BaAuInGe2 (I4mm), in the BaAuAlGe2 lattice by PBEsol => phonon resistivity ρph perpendicular to c at T = 300 K 11.87 μΩ·cm, phonon resistivity ρph parallel to c at T = 300 K 23.81 μΩ·cm, electron-phonon coupling strength λ 0.373, conduction-electron mean free path at 300 K 11.61 nm
Ba2SrMg (P4/mmm), in the Ba2SrZn lattice by PBEsol => phonon resistivity ρph perpendicular to c at T = 300 K 66.13 μΩ·cm, phonon resistivity ρph parallel to c at T = 300 K 197.1 μΩ·cm, electron-phonon coupling strength λ 0.635, conduction-electron mean free path at 300 K 3.149 nm
Pt2Rh (I4/mmm) by r²SCAN => phonon resistivity ρph perpendicular to c at T = 300 K 11.24 μΩ·cm, phonon resistivity ρph parallel to c at T = 300 K 11.97 μΩ·cm, electron-phonon coupling strength λ 0.659, conduction-electron mean free path at 300 K 3.789 nm
BaCaMg2In2 (P-3m1) by r²SCAN => phonon resistivity ρph perpendicular to c at T = 300 K 36.10 μΩ·cm, phonon resistivity ρph parallel to c at T = 300 K 52.13 μΩ·cm, electron-phonon coupling strength λ 0.325, conduction-electron mean free path at 300 K 7.308 nm
YLiAu4 (R3m), on the lattice of YPdAu4 by r²SCAN => phonon resistivity ρph perpendicular to c at T = 300 K 74.36 μΩ·cm, phonon resistivity ρph parallel to c at T = 300 K 135.0 μΩ·cm, electron-phonon coupling strength λ 0.678, conduction-electron mean free path at 300 K 3.340 nm
TiCu2Sn (P4/mmm), in the TiCu2Ge lattice by r²SCAN => phonon resistivity ρph perpendicular to c at T = 300 K 15.77 μΩ·cm, phonon resistivity ρph parallel to c at T = 300 K 26.61 μΩ·cm, electron-phonon coupling strength λ 0.347, conduction-electron mean free path at 300 K 7.350 nm
AuAg2In (I4/mmm) by r²SCAN => phonon resistivity ρph perpendicular to c at T = 300 K 5.794 μΩ·cm, phonon resistivity ρph parallel to c at T = 300 K 8.051 μΩ·cm, electron-phonon coupling strength λ 0.372, conduction-electron mean free path at 300 K 16.16 nm
Pt3Ag (P-6m2) by r²SCAN => phonon resistivity ρph perpendicular to c at T = 300 K 9.520 μΩ·cm, phonon resistivity ρph parallel to c at T = 300 K 19.26 μΩ·cm, electron-phonon coupling strength λ 0.482, conduction-electron mean free path at 300 K 6.718 nm
NiCo2Sn2 (P3m1) by r²SCAN => phonon resistivity ρph perpendicular to c at T = 300 K 16.01 μΩ·cm, phonon resistivity ρph parallel to c at T = 300 K 34.87 μΩ·cm, electron-phonon coupling strength λ 0.235, conduction-electron mean free path at 300 K 6.984 nm
TiRu4Zn2Ge (P4/mmm) by r²SCAN => phonon resistivity ρph perpendicular to c at T = 300 K 18.32 μΩ·cm, phonon resistivity ρph parallel to c at T = 300 K 21.63 μΩ·cm, electron-phonon coupling strength λ 0.409, conduction-electron mean free path at 300 K 4.544 nm
TaNi3 (P63/mmc) by r²SCAN => phonon resistivity ρph perpendicular to c at T = 300 K 34.02 μΩ·cm, phonon resistivity ρph parallel to c at T = 300 K 33.18 μΩ·cm, electron-phonon coupling strength λ 0.390, conduction-electron mean free path at 300 K 6.706 nm
Ba2PdCuSb2 (P-6m2) by PBEsol (remark: doubtful) => phonon resistivity ρph perpendicular to c at T = 300 K 18.10 μΩ·cm, electron-phonon coupling strength λ 0.226
Ba2Li (I4/mcm) by PBEsol (remark: doubtful) => phonon resistivity ρph perpendicular to c at T = 300 K 166.9 μΩ·cm, phonon resistivity ρph parallel to c at T = 300 K 177.2 μΩ·cm
CaZnCuGe2 (I-4m2) by r²SCAN => phonon resistivity ρph perpendicular to c at T = 300 K 9.646 μΩ·cm, phonon resistivity ρph parallel to c at T = 300 K 13.45 μΩ·cm, electron-phonon coupling strength λ 0.217, conduction-electron mean free path at 300 K 18.86 nm
Pt2CdCu (P4mm), in the Pt2AuCu lattice by PBEsol => phonon resistivity ρph perpendicular to c at T = 300 K 4.872 μΩ·cm, electron-phonon coupling strength λ 0.206, conduction-electron mean free path at 300 K 16.14 nm
TiIr2Au (P4/mmm) by r²SCAN => phonon resistivity ρph perpendicular to c at T = 300 K 21.58 μΩ·cm, phonon resistivity ρph parallel to c at T = 300 K 25.89 μΩ·cm, electron-phonon coupling strength λ 0.365, conduction-electron mean free path at 300 K 5.480 nm
AgSb2 (P-3m1) by r²SCAN => phonon resistivity ρph perpendicular to c at T = 300 K 14.74 μΩ·cm, phonon resistivity ρph parallel to c at T = 300 K 17.52 μΩ·cm, electron-phonon coupling strength λ 0.661, conduction-electron mean free path at 300 K 7.797 nm
ordered In0.5Ga0.5Te (P4/mmm), at 1.5 gigapascals by r²SCAN => phonon resistivity ρph perpendicular to c at T = 300 K 26.56 μΩ·cm, phonon resistivity ρph parallel to c at T = 300 K 26.97 μΩ·cm, electron-phonon coupling strength λ 0.925, conduction-electron mean free path at 300 K 6.370 nm
YAg2Si2 (I4/mmm) by r²SCAN => phonon resistivity ρph perpendicular to c at T = 300 K 11.50 μΩ·cm, phonon resistivity ρph parallel to c at T = 300 K 12.26 μΩ·cm, electron-phonon coupling strength λ 0.205, conduction-electron mean free path at 300 K 19.38 nm
Sr5Mg (P4/mmm), in the Ca5Mg lattice by r²SCAN => phonon resistivity ρph perpendicular to c at T = 300 K 48.95 μΩ·cm, phonon resistivity ρph parallel to c at T = 300 K 108.2 μΩ·cm, electron-phonon coupling strength λ 0.201, conduction-electron mean free path at 300 K 6.687 nm
TaTiRu4Rh2 (P4/mmm) by r²SCAN => phonon resistivity ρph perpendicular to c at T = 300 K 17.01 μΩ·cm, phonon resistivity ρph parallel to c at T = 300 K 17.58 μΩ·cm, electron-phonon coupling strength λ 0.710, conduction-electron mean free path at 300 K 4.458 nm
AuZnAl4 (I4_1/amd), in the NiZnAl4 lattice by PBEsol => phonon resistivity ρph perpendicular to c at T = 300 K 5.962 μΩ·cm, phonon resistivity ρph parallel to c at T = 300 K 6.680 μΩ·cm, electron-phonon coupling strength λ 0.222, conduction-electron mean free path at 300 K 26.34 nm
MAX-phase V2CGe, at 9 gigapascals by r²SCAN => phonon resistivity ρph perpendicular to c at T = 300 K 23.88 μΩ·cm, phonon resistivity ρph parallel to c at T = 300 K 22.86 μΩ·cm, electron-phonon coupling strength λ 0.415, conduction-electron mean free path at 300 K 5.598 nm [lab value: V2CGe (P63/mmc) at ambient pressure: resistivity 36 μΩ cm (300 K), resistivity 21 μΩ cm (295 K)]
Y2Sc2CSb2 (I4/mmm) by r²SCAN => phonon resistivity ρph perpendicular to c at T = 300 K 72.56 μΩ·cm, phonon resistivity ρph parallel to c at T = 300 K 103.7 μΩ·cm, electron-phonon coupling strength λ 0.549, conduction-electron mean free path at 300 K 2.392 nm